Computed values

PBEsol run on MnCoB2 in Pmn21, +0.5% uniaxial strain along [100] finished: total magnetic moment per atom = 0.47 μB/atom [experiment: unstrained Co0.5Mn0.5B (alloy, Pnma): saturation moment per atom 0.4245 μB (VSM)]
PBE run on VNbO4 in I-4m2 finished: total magnetic moment per atom = 0.31 μB/atom
PBE run on Mn2SeTe in P3m1 (remark: not the ground state) finished: total magnetic moment per atom = 2.49 μB/atom
PBE run on AlInCo4Fe2 in R-3m, (0001) in-plane biaxial strain of +2.4% finished: total magnetic moment per atom = 1.27 μB/atom
HSE06 run on VPtSSe3 in P3m1 finished: total magnetic moment per atom = 0.18 μB/atom
HSEsol run on VNI in Cmmm, at a pressure of 6 GPa finished: total magnetic moment per atom = 0.17 μB/atom
LDA run on PtFe2Ru in P4/mmm, (001) in-plane biaxial strain of +1% finished: total magnetic moment per atom = 0.00 μB/atom
PBE+U run on Rh3EuGe7 in R-3c finished: total magnetic moment per atom = 0.63 μB/atom
PBE run on MnSiN2 in Cm, uniaxial [001] strain of -4.5% finished: total magnetic moment per atom = 0.00 μB/atom
r2SCAN run on MnO2 in P42nm, (001) in-plane biaxial strain of -1.5% finished: total magnetic moment per atom = 0.00 μB/atom
PBE+U run on CrKRb2F7 in P4/mbm finished: total magnetic moment per atom = 0.18 μB/atom
PBEsol run on Sn2In2Pd3Co3 in Pmm2 finished: total magnetic moment per atom = 0.25 μB/atom
PBE run on Ga2NiTa in I4/mmm, lattice fixed to that of TaNiAl2 finished: total magnetic moment per atom = 0.00 μB/atom
AM05 run on PdCoGe in P4/nmm finished: total magnetic moment per atom = 0.14 μB/atom
LDA run on CoMo in R-3m (remark: not the ground state) finished: total magnetic moment per atom = 0.09 μB/atom
PBEsol run on Ruddlesden–Popper NiK2F4, (001) in-plane biaxial strain of +2.4% finished: total magnetic moment per atom = 0.29 μB/atom
PBE+U run on TaCrCaO5 in C2/c finished: total magnetic moment per atom = 0.00 μB/atom
HSE06 run on Cr2ZnO4 in I41/amd finished: total magnetic moment per atom = 0.00 μB/atom
PBE run on LaScNiO4 in I4mm, at 6 GPa finished: total magnetic moment per atom = 0.07 μB/atom
PBE+U run on V3YB4O12 in R32 finished: total magnetic moment per atom = 0.10 μB/atom
PBE+U run on MnSr2P2O8 in C2/m finished: total magnetic moment per atom = 0.00 μB/atom
SCAN run on PbMn in P213 finished: total magnetic moment per atom = 1.86 μB/atom
PBEsol run on MoTi2HfO8 in Cmmm finished: total magnetic moment per atom = 0.17 μB/atom
PBEsol run on NiFe2 in I4/mmm finished: total magnetic moment per atom = 1.78 μB/atom